Calculated properties

According to HSE06+D3(BJ), ordered Mg0.5Cd0.25Zn0.25Te (space group P3m1) (ordering with P3m1 symmetry, 10% of pairs unlike) has a calculated band gap of 2.12 eV.
According to PBEsol, Fe2CoNiB4 (space group Pm) (-1.5% biaxial strain in the (100) plane) has a mean atomic volume of 7.5 Å³/atom.
At the HSE06@PBE level, ordered In0.5Al0.5Sb (space group P3m1) (strained +5.4% in shear between [11-20] and [0001]) shows a calculated band gap of 0.98 eV.
According to MACE-MPA-0 (machine-learned potential), Fe3Ni5Zn2 (space group P4/mmm) has a formation enthalpy of -0.11 eV atom⁻¹.
According to PBE, ordered Rb0.5Li0.5Ti2O4 (space group F-43m) has a formation enthalpy of -2.61 eV atom⁻¹.
According to PBEsol, ordered Ga0.75Al0.25Sb0.5As0.5 (space group P-4m2) has a crystallographic density Dx of 5.074 g/cm³, a mean nearest-neighbour distance of 2.542 Å, a unit cell dimension a of 4.178 Å, a cell parameter along the c axis of 11.80 Å and a mean distance between the antimony site and the 4 closest atoms of 2.625 Å.
At the PBEsol level, scandium fluoride (ScF3) (space group P-3m1) (P = 12 GPa) (remark: without LO-TO splitting) shows a highest-frequency Γ mode without LO–TO splitting of 524 cm^-1. Measurements on ScF3 (Pm-3m) at ambient pressure find a highest zone-centre phonon of 520 cm⁻¹ (powder, infrared absorption band).
According to r²SCAN, CGeSn2 (space group P-4m2) has a near-Fermi-level density of states (DOS, window half-width ≈ 0.2 eV) of 0.103 states/eV per atom.
At the r²SCAN level, BaSrZr2O6 (space group P4/mmm) (at 4.5 GPa) shows a volume strain εV of -2.545 %.
According to PBE+D3, CaI2Li4Se2 (space group P4/mmm) has a K0 of 26 GPa.
According to MACE-MPA-0 (machine-learned potential), ordered Ba0.5Sr0.5NbO3 (space group Fm-3m) (remark: without LO-TO splitting) has a highest-frequency Γ mode without LO–TO splitting of 657 cm^-1.
According to PBEsol, ordered Cd0.5Zn0.5Ga2O4 (space group F-43m) has a shear modulus (VRH average) of 64.44 GPa, a Young's modulus (Voigt–Reuss–Hill average) of 172.5 GPa, an elastic constant C11 of 229.8 GPa, an elastic constant C12 of 152.2 GPa and an elastic constant C44 of 90.51 GPa.